Calculated properties

Q: What does LDA give for BaMgZnSe₃ in #63?
A: The electron effective mass is 0.34 m₀.

In experiments on RbLaS2 (R-3m), the volume is 30.54 Å³/atom (293 K, diffraction).
Q: What does PET-OMAD-S (machine-learned potential) give for RbLaS₂ in #166?
A: The volume is 29.7 Å³/atom.

Q: What does vdW-DF3-opt2 give for CaPt₂Sn in #123?
A: The mean density of states in a window of roughly ±0.2 eV centred on E_F is 0.451 states/eV per atom and the mean Fermi velocity ⟨v_F⟩ is 6.829 10⁵ m/s.

Q: What does revPBE0 give for CdY₄Se₇ in #8?
A: The calculated E_g^dir is 2.653 eV.

Q: What does r²SCAN give for Cu2Te2Se in C2/m (on the lattice of Ag2Te2Se)?
A: The mean density of states in a window of roughly ±0.2 eV centred on E_F is 0.708 states/eV per atom.

Q: What does r²SCAN give for PdAuAgIn in #119 (-2.4% biaxial strain in the (100) plane) (remark: without LO-TO splitting)?
A: The highest Γ-point phonon frequency is 169 cm⁻¹.

Task: estimate the GGA-PBEsol result for BeCd2Te3 in P3m1 (+2.4% biaxial strain in the (0001) plane, other dimensions held).
Answer: strain-induced change in total energy 9.903 meV atom⁻¹ and average of the two in-plane principal stresses (tension taken as positive) 2.102 GPa

Task: estimate the B3LYP result for LiSbTe₂ in #99.
Answer: volume 31.9 Å³/atom

Q: What does HSE06 give for ordered ScSi₁.₅Ge₀.₅ in #166?
A: The calculated VBM–CBM gap is 0.00 eV.

Q: What does r2SCAN+rVV10 give for SrAg₂GaGe in #44 (on the lattice of SrZn2GaGe)?
A: The mean density of states in a window of roughly ±0.2 eV centred on E_F is 0.341 states/eV per atom.

Q: What does HISS give for ordered V₃Mo₀.₅W₁.₅ in #38 (on the lattice of Nb6MoW3)?
A: The calculated VBM–CBM gap is 0.00 eV.

Q: What does r²SCAN give for BeZnSe₂ in #26?
A: The density is 4.854 g/cm3, the nearest-neighbor distance averaged over all atoms is 2.293 Å, the a-axis length is 3.805 Å, the unit-cell parameter b is 6.639 Å, the c is 6.293 Å and the shortest Zn–X distance (X any atom) is 2.433 Å.

Experiment gives Mg0.2Zn0.8O (alloy, wurtzite, P63mc) an optical gap of 3.75 eV (film, 300 K, nominal composition, Mg fraction 0.1725 by EDX, Tauc plot of absorption).
Task: estimate the GW (G₀W₀@r2SCAN) result for ordered Mg₀.₂Zn₀.₈O in #139 (+0.75% biaxial strain in the (100) plane).
Answer: calculated VBM–CBM gap 3.13 eV

Task: estimate the r2SCAN-L result for Y₃PdAg₂ in #123 (at 1.5 GPa).
Answer: mean density of states in a window of roughly ±0.2 eV centred on E_F 0.716 states/eV per atom

Task: estimate the HSE06 result for ordered Ta₀.₅Nb₀.₅W in #12 (on the lattice of TaW2Mo).
Answer: calculated VBM–CBM gap 0.00 eV

Task: estimate the GGA-PBEsol result for Na₃TeF in #221 (at 4 GPa).
Answer: lowest ω_opt(Γ) (< 0 if imaginary) 130.1 cm⁻¹, orientationally averaged electronic relative permittivity ε_r,∞ 4.162, static refractive index n(0) averaged over directions 2.040 and birefringence (n_e − n_o) 0.000

Q: What does GGA-PBEsol give for MnRu4Ga3 in R-3m (on the lattice of MnCo4Ga3)?
A: The calculated VBM–CBM gap is 0.00 eV.

Q: What does r2SCAN+D3(BJ) give for LaBrI₂ in #63 (+3% biaxial strain in the (010) plane, other dimensions held)?
A: The lowest ω_opt(Γ) (< 0 if imaginary) is 44.44 cm⁻¹.

Q: What does SevenNet-l3i5 (machine-learned potential) give for Hf2Zr3NbN6 in P-62m?
A: The volume is 11.8 Å³/atom.

Task: estimate the WC result for CaHfO3 in R3c.
Answer: volume 12.8 Å³/atom

Q: What does GGA-PBEsol give for MgTlBiCl₆ in #149?
A: The lowest ω_opt(Γ) (< 0 if imaginary) is 27.37 cm⁻¹, the orientationally averaged electronic relative permittivity ε_r,∞ is 3.584, the static refractive index n(0) averaged over directions is 1.893 and the birefringence (n_e − n_o) is -0.069.

In the lab, unstrained AgInSe2 (I-42d) shows a volume of 27.00 Å³/atom (diffraction).
Q: What does r²SCAN give for chalcopyrite AgInSe2 in I-42d (+1.5% biaxial strain in the (110) plane)?
A: The volume is 28.5 Å³/atom.

Task: estimate the HSE06 result for Sr3La2O5Te in P4/mmm.
Answer: density 5.057 g/cm3, nearest-neighbor distance averaged over all atoms 2.569 Å, a-axis length 4.537 Å, c 11.94 Å and mean La-site bond distance (CN = 5) 2.303 Å

Task: estimate the SevenNet-0 (machine-learned potential) result for HfPdAgAl in #216 (at 10 GPa) (remark: without LO-TO splitting).
Answer: highest Γ-point phonon frequency 259 cm⁻¹